First-principles data

| Compound | Space group | Case | lab value | Functional | Remark | Result |
|---|---|---|---|---|---|---|
| InSc2N3 | I4/mmm, #139 | uniaxially strained by -1.5% along [001] | - | DFT (PBE) | - | average transverse strain 0.418 % |
| CeSn3 | Pm-3m | - | Young's modulus 69 GPa (nanoindentation), C11 81 GPa | PET-OMat-S (machine-learned potential) | - | arithmetic mean of the Voigt and Reuss shear moduli 29.37 GPa; E_VRH 75.53 GPa; stiffness matrix element C11 83.03 GPa; stiffness matrix element C12 46.57 GPa; stiffness matrix element C44 40.45 GPa; ν (Hill average) 0.286 |
| ordered ZnTe0.75S0.25 | Cm, #8 | P1-ordered, unlike-pair fraction 46% | - | Stillinger-Weber (force field) | - | total-energy difference E − E(ordered Cm) -9.313 meV/atom |
| zircon-type YAsO4 | I41/amd | - | - | DFT (PBE) | - | E_f -2.39 eV/atom |
| BaCaNb2O6 | Fm-3m | on the lattice of BaSrNb2O6 | - | WC | - | calculated bandgap 0.00 eV |
| pyrochlore silver tantalate | Fd-3m, #227 | - | AgTaO3 (R3c): volume 12.10 Å³/atom (diffraction) | DFT (PBEsol) | - | volume 14.1 A^3/atom |
| ScLaB2O6 | R-3, #148 | uniaxially strained by +1.5% along [11-20] | - | MACE-MPA-0 (machine-learned potential) | - | volume 12.1 A^3/atom |
| GaTlSb2 | P4/mmm, #123 | - | - | DFT (PBEsol) | - | crystallographic density Dx 8.486 g/cm3; mean nearest-neighbour (NN) spacing 3.068 angstrom; a 3.792 angstrom; c 7.043 angstrom; mean distance d_avg of the 13 nearest atoms from the Sb site 3.372 angstrom |
| ordered In0.75Ga0.25Se0.75S0.25 | P3m1, #156 | biaxial ε∥ = +1%, (0001) plane | - | PBE+D3(BJ) | - | perpendicular strain ε⊥ along the (0001) normal -0.606 % |
| ordered Sn0.5Ge0.25Si0.25O2 | C2/m, #12 | - | - | SevenNet-l3i5 (machine-learned potential) | - | bulk modulus B0 183 GPa |
| ordered Sn0.5Ge0.5O | Cmc2_1, #36 | - | - | DFT-LDA | - | calculated smallest valence-to-conduction band gap at the same k-point 2.079 eV |
| ordered YSc0.5Ga0.5N2 | R3m, #160 | - | - | MACE-MPA-0 (machine-learned potential) | - | bulk modulus B0 173 GPa |
| MoSSe | - | freestanding sheet, strained +1% along both in-plane axes | - | HSE06@PBE | - | calculated smallest valence-to-conduction band gap at the same k-point 1.933 eV |
| silicon(IV) oxide | P1, #1 | - | volume 14.74 Å³/atom (diffraction) | Vashishta (force field) | - | volume 16.9 A^3/atom |
| Cu2CdSnO4 | P-3m1 | - | - | PW91 | - | net magnetization 0.00 μB per atom |
| cubic perovskite lanthanum scandium oxide | - | - | - | rev-vdW-DF2 | - | E_f -3.60 eV/atom |
| KFe2Sb2 | I4/mmm | - | - | DFT (PBEsol) | - | E_f -0.08 eV/atom |
| rock-salt zirconium(III) nitride | Fm-3m, #225 | - | - | r2SCAN+SOC | without LO-TO splitting | highest-frequency Γ mode without LO–TO splitting 488 cm^-1 |
| Li2ClI | R-3m | - | - | DFT-LDA | - | E_f -1.72 eV/atom |
| ordered Mg0.25Cd0.125Zn0.625O | Cm, #8 | biaxial ε∥ = +0.5%, (001) plane | - | r2SCAN meta-GGA | - | electron band mass 0.24 m₀ |
| Zn2CdTe3 | P3m1, #156 | uniaxially strained by +1% along [1-100] | - | PBEsol+D3 | - | electron band mass 0.06 m₀ |
| Si2GeO6 | C222, #21 | biaxial ε∥ = -2%, (001) plane | - | DFT-LDA | - | volume 14.2 A^3/atom |
| Ge9C | R3m, #160 | - | - | DFT (PBE) | - | E_f 0.28 eV/atom |
| molybdenum(IV) telluride | - | freestanding sheet | - | r2SCAN meta-GGA | - | average DOS within approximately ±0.2 eV of the Fermi level 0.214 states/eV per atom |
| MgI2O6 | P3, #143 | biaxial ε∥ = +1.6%, (0001) plane | - | PBE+D3(BJ) | - | perpendicular strain ε⊥ along the (0001) normal -1.937 % |
| chromium diantimonide | Pnn2, #34 | - | CrSb2 (Pnnm): volume 22.59 Å³/atom (diffraction) | MACE-MPA-0 (machine-learned potential) | - | volume 22.9 A^3/atom |
| NbHfGe4 | F222, #22 | biaxial ε∥ = +3%, (001) plane | - | PBE+rVV10L | - | average DOS within approximately ±0.2 eV of the Fermi level 0.332 states/eV per atom |
| WNb3S4Se4 | - | freestanding sheet, +3% in-plane uniaxial strain perpendicular to the shortest lattice vector | - | DFT-LDA | doubtful | vacuum work function 5.82 eV |
| ordered Hg0.5Zn0.5Se0.5Te0.5 | R3m, #160 | - | - | DFT (PBE) | - | bulk modulus B0 41 GPa |
| SnTiSrBaO6 | P4/nmm, #129 | - | - | rigid-ion Morse (force field) | doubtful: the cells may differ in a second way, such as a distortion that only some of them made, so their differences needn't come from the stated change | volume 13.1 A^3/atom |
| InAgO | P4/mmm | - | - | MACE-MPA-0 (machine-learned potential) | - | stiffness matrix element C44 1.29 GPa; ν (Hill average) 0.461; polycrystalline longitudinal elastic wave velocity vl 3.463 km s⁻¹; isotropic aggregate VS 0.935 km s⁻¹; Debye temperature (elastic) 122.9 K |
| NbSeTe | P-3m1, #164 | - | - | PBE+D3(BJ) | - | crystallographic density Dx 7.089 g/cm3; mean nearest-neighbour (NN) spacing 2.657 angstrom; a 3.532 angstrom; c 12.99 angstrom; mean distance d_avg of the 6 nearest atoms from the Nb site 2.693 angstrom |